TlAu3O6 (C2/m), neutral Tl self-interstitial, calculated in a cell of 30 atoms by r2SCAN+rVV10 => theoretical largest energy gap near the Fermi level 1.036 eV, theoretical E_LUMO − E_HOMO 0.000 eV
Sn2PtS3Se3 (P3m1) by DD-RSH-CAM => theoretical largest energy gap near the Fermi level 0.898 eV, theoretical E_LUMO − E_HOMO 0.898 eV
thortveitite-type YDS, substitutional Ru on the Si site, doped with 25% ruthenium by optB88-vdW (remark: doubtful) => theoretical largest energy gap near the Fermi level 2.036 eV
CsGaS3 (P21/c) by DSH => theoretical largest energy gap near the Fermi level 5.019 eV, theoretical E_LUMO − E_HOMO 5.019 eV [experiment: band gap = 2.78 eV (powder, optical absorption edge)]
SrV3O7 (Pmmn), substitutional Fe on the vanadium site (10-fold site), doped with 8.33% iron by DFT-HSE06 => theoretical largest energy gap near the Fermi level 2.041 eV, theoretical E_LUMO − E_HOMO 2.041 eV, total magnetization of the cell 15 μ_B, highest spin moment of any atom 3.721 μ_B
Ga3P2As (P3m1), Sn substituting for Ga (site 2 of 6), 1 in 24 by DFT-HSE06 (remark: doubtful) => theoretical largest energy gap near the Fermi level 1.096 eV, total magnetization of the cell 0.000 μ_B, highest spin moment of any atom 0.000 μ_B
CsNaHgTe2 (C2/m) by DFT-HSE06 => theoretical largest energy gap near the Fermi level 2.439 eV, theoretical E_LUMO − E_HOMO 2.439 eV
Li2CaHfF8 (I-4), neutral H interstitial, 24-atom cell by DD-r2SCANH => theoretical largest energy gap near the Fermi level 8.098 eV, theoretical E_LUMO − E_HOMO 8.098 eV, total magnetization of the cell 1 μ_B, highest spin moment of any atom 0.741 μ_B